Simulation summary

compound, symmetry, system, theory, theoretical widest gap near the Fermi level [eV], theoretical gap between filled and empty levels [eV], experimental value
hexagonal gallium aluminum nitride (Ga2AlN3), "P6_3mc, no. 186", "lead atom occupying a gallium lattice site (PbGa) (site 1 of 2), substitution level 1/12", PW91, 1.180, 0.000, "Ga2AlN3 (alloy, P63mc): band gap = 4.09 eV (film, photoluminescence peak)"